First-principles data

With HSE06 hybrid DFT, we obtain for K8FeSb7S16 [P-1] a theoretical band gap of 1.96 eV. With HSE06 hybrid DFT, we obtain for orthorhombic Hg4TeS3 [Pmn2_1] a theoretical band gap of 0.28 eV. Calculations on cubic Y2Pd2O7 [Fd-3m] with HSE06 hybrid DFT yield a theoretical band gap of 2.69 eV. With HSE06 hybrid DFT, we obtain for cubic NiAl32Sb32 [P-43m] a theoretical band gap of 1.21 eV. Calculations on orthorhombic K2ZnSe2 [Ibam] with HSE06 hybrid DFT yield a theoretical band gap of 3.21 eV. As measured, it has a band gap of 3.4 eV (powder, diffuse reflectance). With DFT (PBEsol), we obtain for V2O5 [Fdd2] a theoretical band gap of 2.87 eV. Experimentally, V2O5 (phase not stated) has an optical gap of 2.2 eV (undoped). Calculations on monoclinic Ca3(PO4)2 (tricalcium orthophosphate) [P2_1/c] with r2SCAN meta-GGA yield a theoretical band gap of 5.40 eV. With G0W0 with spin-orbit coupling, we obtain for Na2SnO3 [C2/c] a theoretical band gap of 5.28 eV. Measurements on it find a band gap of 4.2 eV (powder, diffuse reflectance at room temperature). Calculations on orthorhombic GeB2O4 [Pbcn] with HSE06 hybrid DFT yield a theoretical band gap of 4.30 eV. With HSE06 hybrid DFT, we obtain for monoclinic KCuSi4O9 [C2/m] a theoretical band gap of 4.40 eV. With HSEsol, we obtain for tetragonal Ag16PbMg8Ge7Se32 [P-4] a theoretical band gap of 1.27 eV. With r2SCAN+rVV10, we obtain for hexagonal MgTe (magnesium telluride) [P6_3/mmc] a theoretical band gap of 1.44 eV. When MgTe (F-43m) is measured, the band gap is 3.5 eV (quoted in the Experimental column of Table 1). Calculations on monoclinic Ag2Al2Se3S [C2] with r2SCANh yield a theoretical band gap of 2.60 eV. Calculations on trigonal Zr7Se8S6 [P-3] with r2SCAN+rVV10 yield a theoretical band gap of 0.99 eV. With r2SCAN+rVV10, we obtain for triclinic Nb3Se8Br4 [P-1] a theoretical band gap of 0.55 eV. Calculations on monoclinic AgCdBeAlS4 [Pc] with HSE06 hybrid DFT yield a theoretical band gap of 3.37 eV. With an optimally tuned hybrid with spin-orbit coupling, we obtain for beta-trilithium tantalate a theoretical band gap of 7.28 eV. In the lab, Li3TaO4 (C2/c) shows a smallest direct gap of 4.85 eV (diffuse reflectance). With DFT (PBEsol), we obtain for tetragonal LaCoSi [P4/nmm] a theoretical band gap of 0.00 eV. With HSE06 hybrid DFT, we obtain for tetragonal Ga2GeTe [I-42d] a theoretical band gap of 1.13 eV. Calculations on hexagonal Pt2Si3 [P-6m2] with r2SCAN meta-GGA yield a theoretical band gap of 0.00 eV. With TASK, we obtain for TlSr11Te12O48 [P2] a theoretical band gap of 0.90 eV. Calculations on triclinic MgMoO4 (magnesium molybdate) [P-1] with HSE06 hybrid DFT yield a theoretical band gap of 5.81 eV. When MgMoO4 (C2/m) is measured, the optical gap is 4.97 eV (the energy at which the edge's Urbach tails converge, from 100 to 500 K, by optical absorption, on a single crystal). Calculations on In15IrV15SbO64 [P1] with HSE06 hybrid DFT yield a theoretical band gap of 1.90 eV. Calculations on Sr2In2S3 [I213] with HSE06 hybrid DFT yield a theoretical band gap of 0.39 eV. Calculations on triclinic BeV2O6 [P-1] with r2SCAN+U yield a theoretical band gap of 1.78 eV. With HSE06 hybrid DFT, we obtain for cubic HfSb [P2_13] a theoretical band gap of 0.00 eV. Calculations on tetragonal MgCdS2 [I-42d] with HSE06 hybrid DFT yield a theoretical band gap of 3.25 eV. With HSE06 hybrid DFT, we obtain for orthorhombic Ba3Al2As4 [Pnma] a theoretical band gap of 1.75 eV. Calculations on hexagonal HgWSe2 [P6_3/mmc] with HSE06 with spin-orbit coupling yield a theoretical band gap of 0.55 eV. Calculations on LuAl4 [Imma] with r2SCAN meta-GGA yield a theoretical band gap of 0.00 eV. With r2SCAN meta-GGA, we obtain for rhombohedral LiCa3FeO6 [R-3c] a theoretical band gap of 1.53 eV. Calculations on orthorhombic Y3NbN4 [Cmmm] with r2SCAN meta-GGA yield a theoretical band gap of 0.00 eV.